First-principles data

Sr2SnTiO6 in P4/mmm by PBE0 → calculated band-gap energy 4.0 eV
GeCTe4 in C2, pressure: 1 GPa by DFT-PBE (remark: doubtful: the gap is so narrow that the bands may be crossed or inverted) → calculated band-gap energy 0.1 eV
Hf2CAs in R-3m by DFT-PBEsol → calculated band-gap energy 0.0 eV
cubic perovskite MgCsF3, +3% axial strain in the [111] direction by GW (G0W0@PBE) → calculated band-gap energy 10.3 eV
Ti4Ca2SrBaO12 in I4/mmm, (001) biaxial strain, ε = +3% by PBE0+D3(BJ)-ATM → calculated band-gap energy 3.9 eV
SnMn3 in P63/mmc, nonmagnetic calculation by PW91 → calculated band-gap energy 0.0 eV [lab value: SnMn3 (P63/mmc): band gap 0 eV (a metal, no gap)]
delafossite AgInO2 in R-3m, -2.4% biaxial strain in the (10-10) plane by DFT (LDA) → calculated band-gap energy 0.4 eV [lab value: AgInO2 (R-3m): optical gap 2.1 eV (from a Tauc plot, at an unstated temperature, by diffuse reflectance, on a powder)]
B2 LaMg in Pm-3m by PBE+D3(BJ) → calculated band-gap energy 0.0 eV [lab value: band gap 0 eV (a metal, no gap)]